- BaSeP<sub>2</sub>O<sub>8</sub> (C2/m, #12), -1.5% biaxial strain in the (001) plane: r2SCAN computed smallest direct gap 3.417 eV
- C<sub>18</sub>H<sub>8</sub>N<sub>4</sub>O<sub>2</sub> (C2/m, #12), at 2 GPa: HSE06+D3(BJ) computed smallest direct gap 2.670 eV
- Ga2BPAs2 (Imm2), +2% biaxial strain in the (001) plane: HSE06 computed smallest direct gap 1.388 eV, hole mass (harmonic mean over directions) 0.201 m_e, energy relative to the unstrained cell 7.694 meV/atom, mean in-plane stress, positive in tension 3.280 GPa
- Sr<sub>5</sub>Se<sub>4</sub>Te (I4/m, #87): revPBE0 computed smallest direct gap 4.027 eV
- 33R-SiC (R3m), -1.2% biaxial strain in the (10-10) plane: PBEsol computed smallest direct gap 2.958 eV; vs experimental value: unstrained SiC (3C, F-43m): smallest direct gap 6.0 eV (298 K)
- Sr<sub>3</sub>Ca<sub>5</sub>Ni<sub>2</sub>S<sub>12</sub> (R32, #155), -2.4% biaxial strain in the (11-20) plane: HSE06 computed smallest direct gap 0.919 eV
- anti-La2O3-type Mg<sub>3</sub>N<sub>2</sub>: r2SCANh computed smallest direct gap 2.977 eV; vs experimental value: Mg3N2 (Ia-3): band gap 2.8 eV
- Ge<sub>2</sub>H<sub>6</sub>O<sub>2</sub>S (Cmcm, #63), -1.5% uniaxial strain along [010]: GW (G0W0 from HSE06) computed smallest direct gap 5.757 eV
- C<sub>7</sub>H<sub>5</sub>NTe<sub>5</sub> (P-1, #2): rVV10 (remark: doubtful: the gap is so narrow that the bands may be crossed or inverted) computed smallest direct gap 0.336 eV
- rhombohedral S, +2.25% biaxial strain in the (0001) plane, other dimensions held: DSH computed smallest direct gap 4.516 eV
- C<sub>10</sub>H<sub>8</sub>BCl<sub>2</sub>N<sub>2</sub> (P-1, #2), at 2 GPa: r2SCAN0 computed smallest direct gap 1.113 eV
- Pb<sub>2</sub>ZnS<sub>2</sub>Se (Cmc2<sub>1</sub>, #36): r2SCAN computed smallest direct gap 1.800 eV